DFT results

[MACE-MPA-0 (machine-learned potential)] monoclinic TiHfTaGe6 (space group P2), under 3 GPa: volume per atom = 16.3 Å³ per atom
[LDA] trigonal SnPt4S3Se7 (space group P3m1) (remark: doubtful: it relaxed to a cell whose proportions differ from the given one's by over 8%): volume per atom = 19.9 Å³ per atom
[GGA-PBEsol] tetragonal Mn3Pd2 (space group P4/mmm) (remark: not the ground state; doubtful): volume per atom = 13.6 Å³ per atom
[GGA-PBEsol] tetragonal Pt3Ni2Au (space group P4/mmm), under 2.5 GPa: volume per atom = 13.8 Å³ per atom
[PET-OMAD-S (machine-learned potential)] trigonal ScPd2Ga2 (space group P-3m1): volume per atom = 17.3 Å³ per atom
[PET-OMat-S (machine-learned potential)] tetragonal OsGa3 (space group P42/mnm), biaxial ε∥ = -1.2%, (001) plane: volume per atom = 18.3 Å³ per atom
[PBEsol+D3(BJ)] rhombohedral ordered Cd0.8Zn0.2Te (space group R3m): volume per atom = 31.7 Å³ per atom
[r²SCAN] SiSn (space group P-6m2), at 3 GPa: volume per atom = 26.0 Å³ per atom
[HSE] MgNiGa (space group I4mm): volume per atom = 14.6 Å³ per atom
[r²SCAN] tetragonal NbRu (space group P4/nmm): volume per atom = 16.0 Å³ per atom [experiment: NbRu (P4/mmm): volume = 15.88 Å³/atom (diffraction)]
[r²SCAN] LaTiAu2Zn (space group I-4m2): volume per atom = 21.2 Å³ per atom
[LDA] cubic NiPtGe (space group F-43m): volume per atom = 14.5 Å³ per atom
[r²SCAN+rVV10] cubic ScRuNiGa (space group F-43m): volume per atom = 14.1 Å³ per atom
[PET-MAD-S 1.6 (machine-learned potential)] orthorhombic Pb2ZnS3 (space group Cmcm): volume per atom = 23.7 Å³ per atom
[r²SCAN] tetragonal ordered Cd0.4Zn0.6Te (space group I-4m2): volume per atom = 31.1 Å³ per atom
[LDA] monoclinic HfMoS4 (space group Pm): volume per atom = 18.1 Å³ per atom